Calculated properties

With DFT-LDA, we obtain for tetragonal BaCaHf2O6 (space group P4/mmm, tetragonal) a shear modulus (VRH average) of 96.29 GPa, an isotropic Young's modulus in the Voigt–Reuss–Hill (VRH) scheme of 246.6 GPa, a C11 of 391.2 GPa, a C12 of 90.24 GPa and a C13 of 81.61 GPa. With PET-OMAD-S (machine-learned potential), we obtain for orthorhombic TiHf2Si6 (space group C222, orthorhombic) a shear modulus (VRH average) of 83.96 GPa, an isotropic Young's modulus in the Voigt–Reuss–Hill (VRH) scheme of 208.6 GPa, a νH of 0.242, a vL (polycrystal) of 5.952 km s⁻¹, a S-wave velocity of the polycrystalline material of 3.472 km s⁻¹ and a Debye temperature from elastic wave velocities of 463.0 K. Calculations on InAl2P3 (space group P3m1) with GFN1-xTB (tight binding) yield a shear modulus (VRH average) of 30.97 GPa, an isotropic Young's modulus in the Voigt–Reuss–Hill (VRH) scheme of 80.88 GPa, a C11 of 114.3 GPa, a C12 of 48.32 GPa, a C13 of 42.62 GPa and a C33 of 128.7 GPa. With PET-MAD-S 1.6+D3(BJ) (machine-learned potential), we obtain for Al8P3As5 (space group R3m) a shear modulus (VRH average) of 42.71 GPa, an isotropic Young's modulus in the Voigt–Reuss–Hill (VRH) scheme of 107.5 GPa, a C11 of 139.6 GPa, a C12 of 45.77 GPa, a C13 of 36.75 GPa and a C33 of 150.2 GPa. Calculations on rhombohedral SrAsFeSnO6 (space group R3, rhombohedral) with PET-OMat-S (machine-learned potential) yield a shear modulus (VRH average) of 42.36 GPa, an isotropic Young's modulus in the Voigt–Reuss–Hill (VRH) scheme of 107.6 GPa, a C11 of 153.3 GPa, a C12 of 72.67 GPa, a C13 of 31.72 GPa and a C33 of 132.7 GPa. With PET-OMat-S+D3(BJ) (machine-learned potential), we obtain for monoclinic Sc3In2N5 (space group C2/m, monoclinic) a shear modulus (VRH average) of 117.1 GPa and an isotropic Young's modulus in the Voigt–Reuss–Hill (VRH) scheme of 290.3 GPa. With PET-OMat-S+D3(BJ) (machine-learned potential), we obtain for tetragonal In2GaP3 (space group I-4m2, tetragonal) a shear modulus (VRH average) of 35.33 GPa, an isotropic Young's modulus in the Voigt–Reuss–Hill (VRH) scheme of 90.67 GPa, a C11 of 124.2 GPa, a C12 of 30.19 GPa, a C13 of 54.38 GPa and a C33 of 101.3 GPa. With SevenNet-0 (machine-learned potential), we obtain for monoclinic MgCdZn2S4 (space group Cm, monoclinic) a shear modulus (VRH average) of 22.75 GPa, an isotropic Young's modulus in the Voigt–Reuss–Hill (VRH) scheme of 60.55 GPa, a νH of 0.331, a vL (polycrystal) of 4.953 km s⁻¹, a S-wave velocity of the polycrystalline material of 2.489 km s⁻¹ and a Debye temperature from elastic wave velocities of 294.9 K. Calculations on tetragonal SrLaFe2O6 (space group P4/mmm, tetragonal) with MACE-MPA-0 (machine-learned potential) yield a shear modulus (VRH average) of 83.42 GPa, an isotropic Young's modulus in the Voigt–Reuss–Hill (VRH) scheme of 212.6 GPa, a C11 of 259.5 GPa, a C12 of 107.2 GPa, a C13 of 107.4 GPa and a C33 of 247.8 GPa. Calculations on ZnHgSeTe (space group R3m) with Stillinger-Weber (force field) yield a shear modulus (VRH average) of 19.12 GPa, an isotropic Young's modulus in the Voigt–Reuss–Hill (VRH) scheme of 51.44 GPa, a C11 of 77.14 GPa, a C12 of 41.48 GPa, a C13 of 42.45 GPa and a C33 of 94.35 GPa. With PET-OMAD-S (machine-learned potential), we obtain for monoclinic HfTi3Si2Ge2 (space group Pm, monoclinic) a shear modulus (VRH average) of 81.69 GPa, an isotropic Young's modulus in the Voigt–Reuss–Hill (VRH) scheme of 204.5 GPa, a νH of 0.252, a vL (polycrystal) of 5.951 km s⁻¹, a S-wave velocity of the polycrystalline material of 3.429 km s⁻¹ and a Debye temperature from elastic wave velocities of 453.3 K. With DFT (PBEsol), we obtain for tetragonal Sr2AlNbO6 (space group P4/mmm, tetragonal) a shear modulus (VRH average) of 114.0 GPa, an isotropic Young's modulus in the Voigt–Reuss–Hill (VRH) scheme of 281.4 GPa, a νH of 0.235, a vL (polycrystal) of 7.773 km s⁻¹ and a S-wave velocity of the polycrystalline material of 4.577 km s⁻¹. With SevenNet-l3i5 (machine-learned potential), we obtain for trigonal In2GaAlO4 (space group P-3m1, trigonal) a shear modulus (VRH average) of 59.41 GPa, an isotropic Young's modulus in the Voigt–Reuss–Hill (VRH) scheme of 151.6 GPa, a C11 of 217.9 GPa, a C12 of 83.98 GPa, a C13 of 0.42 GPa and a C33 of 420.8 GPa. With GFN1-xTB (tight binding), we obtain for In4SbP3 (space group P-43m) a shear modulus (VRH average) of 15.62 GPa, an isotropic Young's modulus in the Voigt–Reuss–Hill (VRH) scheme of 43.25 GPa, a C11 of 78.92 GPa, a C12 of 54.04 GPa, a C44 of 18.19 GPa and a νH of 0.384. With DFT (PBE), we obtain for tetragonal SnCO4 (space group I-4, tetragonal) a shear modulus (VRH average) of 17.11 GPa, an isotropic Young's modulus in the Voigt–Reuss–Hill (VRH) scheme of 44.80 GPa, a C11 of 77.87 GPa, a C12 of 12.61 GPa and a C13 of 33.29 GPa. With MACE-MPA-0 (machine-learned potential), we obtain for RuRhAl2 (space group P4/mmm) a shear modulus (VRH average) of 134.1 GPa, an isotropic Young's modulus in the Voigt–Reuss–Hill (VRH) scheme of 329.9 GPa, a C11 of 380.5 GPa, a C12 of 124.6 GPa, a C13 of 113.1 GPa and a C33 of 372.7 GPa. With DFT (PBEsol), we obtain for antiperovskite Sr3PbO (space group Pm-3m, cubic) (remark: doubtful) a shear modulus (VRH average) of 35.41 GPa, an isotropic Young's modulus in the Voigt–Reuss–Hill (VRH) scheme of 84.60 GPa, a C11 of 85.51 GPa, a C12 of 26.51 GPa, a C44 of 40.01 GPa and a νH of 0.195. With MACE-MPA-0+D3(BJ) (machine-learned potential), we obtain for orthorhombic LiInSn2O6 (space group Pmm2, orthorhombic) a shear modulus (VRH average) of 24.76 GPa and an isotropic Young's modulus in the Voigt–Reuss–Hill (VRH) scheme of 68.27 GPa. With MACE-MPA-0+D3(BJ) (machine-learned potential), we obtain for monoclinic Ba2SrTi3O9 (space group Cm, monoclinic) a shear modulus (VRH average) of 68.12 GPa, an isotropic Young's modulus in the Voigt–Reuss–Hill (VRH) scheme of 173.3 GPa, a νH of 0.272, a vL (polycrystal) of 6.212 km s⁻¹, a S-wave velocity of the polycrystalline material of 3.475 km s⁻¹ and a Debye temperature from elastic wave velocities of 492.9 K. With MACE-MPA-0 (machine-learned potential), we obtain for trigonal InGaPBi (space group P3m1, trigonal) a shear modulus (VRH average) of 10.79 GPa, an isotropic Young's modulus in the Voigt–Reuss–Hill (VRH) scheme of 29.75 GPa, a C11 of 48.55 GPa, a C12 of 35.53 GPa, a C13 of 32.34 GPa and a C33 of 72.92 GPa. With DFT (PBE), we obtain for rhombohedral GaAlAsSb (space group R3m, rhombohedral) (remark: doubtful) a shear modulus (VRH average) of 30.23 GPa, an isotropic Young's modulus in the Voigt–Reuss–Hill (VRH) scheme of 76.04 GPa, a C11 of 93.96 GPa, a C12 of 33.52 GPa, a C13 of 26.56 GPa and a C33 of 109.8 GPa. With SevenNet-0+D3(BJ) (machine-learned potential), we obtain for trigonal InGa3Se4 (space group P3m1, trigonal) a shear modulus (VRH average) of 15.22 GPa, an isotropic Young's modulus in the Voigt–Reuss–Hill (VRH) scheme of 39.22 GPa, a C11 of 73.98 GPa, a C12 of 28.55 GPa, a C13 of 11.28 GPa and a C33 of 43.61 GPa. Calculations on cubic Rb2TeCl6 (space group Fm-3m, cubic) with DFT-LDA yield a shear modulus (VRH average) of 10.42 GPa, an isotropic Young's modulus in the Voigt–Reuss–Hill (VRH) scheme of 27.05 GPa, a C11 of 32.53 GPa, a C12 of 17.23 GPa and a C44 of 12.81 GPa. Experiment gives PbTiO3 (Pm-3m) a C11 of 234 GPa (cubic paraelectric, 783 K) and a C44 of 62 GPa (cubic paraelectric, 783 K). Experiment gives PbTiO3 (P4mm) a Young's modulus of 81 GPa (298 K). With DFT (r2SCAN), we obtain for cubic PbTiO3 (space group Pm-3m, cubic) a shear modulus (VRH average) of 106.8 GPa, an isotropic Young's modulus in the Voigt–Reuss–Hill (VRH) scheme of 271.3 GPa, a C11 of 334.2 GPa, a C12 of 128.4 GPa and a C44 of 109.4 GPa. With DFT (PBE), we obtain for ScPO4 (space group I-4) a shear modulus (VRH average) of 15.31 GPa, an isotropic Young's modulus in the Voigt–Reuss–Hill (VRH) scheme of 41.45 GPa, a C11 of 71.62 GPa, a C12 of 25.41 GPa and a C13 of 41.98 GPa. With MACE-MPA-0 (machine-learned potential), we obtain for YSi2NbO8 (space group I-4m2) a shear modulus (VRH average) of 74.17 GPa, an isotropic Young's modulus in the Voigt–Reuss–Hill (VRH) scheme of 196.0 GPa, a C11 of 316.8 GPa, a C12 of 61.42 GPa, a C13 of 125.1 GPa and a C33 of 435.3 GPa. With PET-OMat-S (machine-learned potential), we obtain for monoclinic TiNbVSi6 (space group P2, monoclinic) a shear modulus (VRH average) of 116.9 GPa, an isotropic Young's modulus in the Voigt–Reuss–Hill (VRH) scheme of 282.1 GPa, a νH of 0.206, a vL (polycrystal) of 8.143 km s⁻¹, a S-wave velocity of the polycrystalline material of 4.953 km s⁻¹ and a Debye temperature from elastic wave velocities of 676.8 K. Calculations on cubic Pd3Fe (space group Pm-3m, cubic) (constrained to the Co3Fe lattice) with EAM (force field) yield a shear modulus (VRH average) of 95.08 GPa, an isotropic Young's modulus in the Voigt–Reuss–Hill (VRH) scheme of 267.3 GPa, a C11 of 520.8 GPa, a C12 of 449.5 GPa, a C44 of 178.8 GPa and a νH of 0.406. Experiment gives LaSn3 (Pm-3m) a Young's modulus of 64 GPa (nanoindentation), a C11 of 70.5 GPa (295 K, inelastic neutron scattering), a C12 of 42 GPa (295 K, inelastic neutron scattering) and a C44 of 33.5 GPa (295 K, inelastic neutron scattering). Calculations on L12 LaSn3 with PET-OMat-S (machine-learned potential) yield a shear modulus (VRH average) of 30.39 GPa, an isotropic Young's modulus in the Voigt–Reuss–Hill (VRH) scheme of 76.54 GPa, a C11 of 87.62 GPa, a C12 of 35.75 GPa, a C44 of 33.77 GPa and a νH of 0.260. Calculations on cubic InB3P4 (space group P-43m, cubic) with PET-OMAD-S (machine-learned potential) yield a shear modulus (VRH average) of 70.71 GPa, an isotropic Young's modulus in the Voigt–Reuss–Hill (VRH) scheme of 178.6 GPa, a C11 of 202.3 GPa, a C12 of 86.91 GPa, a C44 of 80.98 GPa and a νH of 0.263. Calculations on rhombohedral ScBi2InO6 (space group R-3, rhombohedral) with DFT (PBEsol) yield a shear modulus (VRH average) of 55.90 GPa, an isotropic Young's modulus in the Voigt–Reuss–Hill (VRH) scheme of 141.0 GPa, a C11 of 215.9 GPa, a C12 of 88.39 GPa and a C13 of 43.96 GPa. Calculations on LaAgPb5 (space group P4/mmm) with PET-OMAD-S (machine-learned potential) yield a shear modulus (VRH average) of 6.74 GPa, an isotropic Young's modulus in the Voigt–Reuss–Hill (VRH) scheme of 19.26 GPa, a C11 of 50.42 GPa, a C12 of 42.40 GPa, a C13 of 41.80 GPa and a C33 of 57.39 GPa.